Simulation summary

sodium yttrium sulfide (R-3m, No. 166), at 1 GPa / LDA / computed bandgap 1.96 eV [expt.: NaYS2 (R-3m): optical gap = 4.01 eV (at room temperature, from photoluminescence excitation spectra, on an Eu-doped single crystal)]
ordered Zr₀.₂₅Ti₀.₇₅N (P4/mmm, No. 123) / PBE+SOC / density of states N(E) averaged over approximately E_F ± 0.2 eV 0.410 states/eV per atom
Mg2SiO4 (Fd-3m), +2.4% uniaxial strain along [001] / PBEsol / volume 9.5 Å3/atom [expt.: unstrained Mg2SiO4 (Fd-3m): volume = 9.36 Å³/atom (diffraction)]
2H-silicon carbide / PBEsol / computed direct band gap 3.859 eV [expt.: SiC (cubic, F-43m): smallest direct gap = 6.0 eV (300 K)]
beryllium (P6₃/mmc, No. 194) / PBE+D3(BJ) / density of states N(E) averaged over approximately E_F ± 0.2 eV 0.049 states/eV per atom
BIr₂ (Fm-3m, No. 225) / PBEsol (remark: doubtful) / electron-phonon resistivity at 300 K 15.4 μΩ cm
alpha-beryllium oxide, -1.5% biaxial strain in the (0001) plane / r²SCAN / volume 6.7 Å3/atom [expt.: unstrained BeO (P63mc): volume = 6.90 Å³/atom (diffraction)]
MgS₂TeZn₂ (P3m1, No. 156) / PBEsol (remark: without LO-TO splitting) / highest Γ-point phonon frequency 340 cm^-1
erlichmanite (osmium disulfide) / PET-OMAD-S (machine-learned potential) (remark: without LO-TO splitting) / highest Γ-point phonon frequency 451 cm^-1
delafossite copper gallium oxide / PBEsol (remark: doubtful) / directional harmonic mean hole mass ⟨1/m_h*⟩⁻¹ 1.562 m_e
AgPtRuTi (F-43m, No. 216) / AM05 / volume 15.0 Å3/atom
B3 aluminum antimonide / PBE+D3 / volume 29.7 Å3/atom [expt.: volume = 28.86 Å³/atom (diffraction)]
Al2AsSb (P-4m2) / rSCAN / directional harmonic mean hole mass ⟨1/m_h*⟩⁻¹ 0.218 m_e
ordered Mg₀.₅Zn₀.₅O (P-6m2, No. 187), -1% biaxial strain in the (0001) plane / GW (G₀W₀@PBE) / computed bandgap 3.11 eV [expt.: Mg0.5Zn0.5O (alloy): band gap = 4.5 eV (film, metastable solid solution)]
B1 sodium fluoride / PBE0@PBE / computed bandgap 9.27 eV [expt.: band gap = 11.5 eV]
AgCuPt (F-43m, No. 216) / revPBE / density of states N(E) averaged over approximately E_F ± 0.2 eV 0.350 states/eV per atom
Cd4TeSe3 (Cm) / bond-order (force field) / volume 29.0 Å3/atom
cubic indium phosphide (F-43m, No. 216), -0.5% uniaxial strain along [111] / PBEsol / volume 25.3 Å3/atom [expt.: unstrained InP (F-43m): volume = 25.27 Å³/atom (diffraction)]
B3N2P (I-4m2), +1% biaxial strain in the (100) plane / PBEsol / modulus of rigidity (Hill average) 246.5 GPa / VRH Young's modulus 560.1 GPa / elastic strain energy 3.232 meV/atom / half-trace of the in-plane stress tensor (compression negative) 6.777 GPa / isotropic Poisson ratio (VRH) 0.136
zinc-blende gallium arsenide (F-43m, No. 216) / PBEsol / volume 22.7 Å3/atom [expt.: volume = 22.59 Å³/atom (diffraction)]
half-Heusler LuPtSb (F-43m) / PBEsol / longitudinal wave velocity of the polycrystalline aggregate 3.946 km/s / S-wave velocity of the polycrystalline material 2.128 km/s / θ_D from elastic constants 250.9 K
Sm-type lithium, +3.38% shear strain between [11-20] and [0001] / PBEsol / computed bandgap 0.00 eV [expt.: unstrained Li (R-3m): band gap = 0 eV (a metal, no gap)]
fluorite-type niobium dihydride, -1.2% uniaxial strain along [001] / RPBE / density of states N(E) averaged over approximately E_F ± 0.2 eV 0.325 states/eV per atom / ⟨v_F⟩ 5.491 10⁵ m/s / directionally averaged bare plasma frequency 6.053 eV / in-plane Drude plasma frequency 6.114 eV / c-axis Drude plasma frequency 5.928 eV / bulk resistivity × MFP, directional mean 7.959 10⁻¹⁶ Ω m²
ordered K₀.₅Li₀.₅Br (P4/mmm, No. 123) / PBEsol / directional harmonic mean hole mass ⟨1/m_h*⟩⁻¹ 1.033 m_e / modulus of rigidity (Hill average) 10.52 GPa / VRH Young's modulus 26.79 GPa / largest normal-mode wavenumber at the simulation cell's Brillouin-zone center 185.1 cm^-1 / isotropic Poisson ratio (VRH) 0.274 / longitudinal wave velocity of the polycrystalline aggregate 3.371 km/s